hybrid DFT (HSE06) run on yttrium palladium cadmium germanide (YPdCdGe2) (I-4m2) finished: ΔHf = -0.7 eV/atom
DFT-LDA run on Zr3S4Se2 (C2/m) (remark: doubtful: it includes the strain energy of another functional's geometry) finished: ΔHf = -1.6 eV/atom
hybrid DFT (HSE06) run on Sr2PbO4 (strontium orthoplumbate) (P21/m) (remark: doubtful: it includes the strain energy of another functional's geometry) finished: ΔHf = -1.9 eV/atom [expt.: Sr2PbO4 (Pbam): formation enthalpy = -1565 kJ/mol (powder, 298.15 K, isoperibol solution calorimetry in 6M HCl)]
DFT-LDA run on ZnGa2Se2S2 (C2) finished: ΔHf = -0.7 eV/atom
DFT-LDA run on intermetallic Au2In3Sn (P-4m2) finished: ΔHf = -0.3 eV/atom
MS-PBEl run on intermetallic PrIrPt (Imma) finished: ΔHf = -1.0 eV/atom
hybrid DFT (HSE06) run on Ti2Mo2CN3 (Imm2) (remark: doubtful: it includes the strain energy of another functional's geometry) finished: ΔHf = -0.8 eV/atom
DFT (r2SCAN) run on hafnium zirconium nitride (Hf2ZrN4) (C2/m) finished: ΔHf = -1.8 eV/atom
hybrid DFT (HSE06) run on Ca2Mg2Se3S (Amm2) finished: ΔHf = -1.8 eV/atom
DFT (r2SCAN) run on intermetallic Co6ZnGaPb4 (P6/mmm) (remark: doubtful: the cell isn't fully relaxed) finished: ΔHf = 0.3 eV/atom
optB88-vdW run on YPtAg (Cmcm) finished: ΔHf = -0.9 eV/atom
DFT (r2SCAN) run on barium titanium oxide (Ba3Ti2O6) (I4/mmm) finished: ΔHf = -3.1 eV/atom